According to DFT (PBE), 2H-indium(III) arsenide (remark: without LO-TO splitting) has a highest Γ-point phonon frequency of 201 1/cm. In experiments on InAs (P63mc), the highest zone-centre phonon is 217.2 cm⁻¹ (nanostructure, 78 K, Raman scattering).
According to SevenNet-0+D3(BJ) (machine-learned potential), rhombohedral ordered GaP0.2As0.8 in R3m, no. 160 (remark: without LO-TO splitting) has a highest Γ-point phonon frequency of 347 1/cm.
At the PET-MAD-S 1.6 (machine-learned potential) level, trigonal CHfNZr in P3m1, no. 156 (remark: without LO-TO splitting) shows a highest Γ-point phonon frequency of 689 1/cm.
At the PET-OMAD-S (machine-learned potential) level, tetragonal Ti-Ru-Rh-Al compound Ti2Ru3RhAl2 in P4/mmm, no. 123 (remark: without LO-TO splitting) shows a highest Γ-point phonon frequency of 388 1/cm.
According to DFT-LDA, tetragonal strontium palladium arsenide SrPd2As2 in I4/mmm, no. 139 (under 4 GPa) (remark: without LO-TO splitting) has a highest Γ-point phonon frequency of 249 1/cm.
According to rigid-ion Morse (force field), t-zirconium oxide (ε_[110] = +1%, uniaxial) (remark: doubtful; without LO-TO splitting) has a highest Γ-point phonon frequency of 911 1/cm. Experimentally, unstrained ZrO2 (tetragonal, P42/nmc) has a highest zone-centre phonon of 648 cm⁻¹ (powder, Raman spectroscopy).
At the PET-OMat-S (machine-learned potential) level, FeCo2NiB4 in Pm (remark: without LO-TO splitting) shows a highest Γ-point phonon frequency of 724 1/cm.
According to DFT (PBEsol), rock-salt tin monotelluride (remark: without LO-TO splitting) has a highest Γ-point phonon frequency of 34 1/cm. In experiments on SnTe (Fm-3m), the zone-centre TO phonon is 3.2 meV (rock salt, 4 K).
According to SevenNet-l3i5 (machine-learned potential), Ba2ZrNbO6 in P4/mmm (remark: without LO-TO splitting) has a highest Γ-point phonon frequency of 555 1/cm.
According to PET-OMat-S (machine-learned potential), hexagonal Br2ClK3 in P-6m2, no. 187 (cell parameters taken from Tl3ClBr2) (remark: without LO-TO splitting) has a highest Γ-point phonon frequency of 159 1/cm.
According to PET-OMAD-S (machine-learned potential), Au2Bi in Fd-3m (at 1.5 GPa) (remark: without LO-TO splitting) has a highest Γ-point phonon frequency of 194 1/cm.
At the GFN1-xTB (tight binding) level, monoclinic ordered Sn0.25Ge0.375Si0.375 in Pm, no. 6 (remark: without LO-TO splitting) shows a highest Γ-point phonon frequency of 407 1/cm.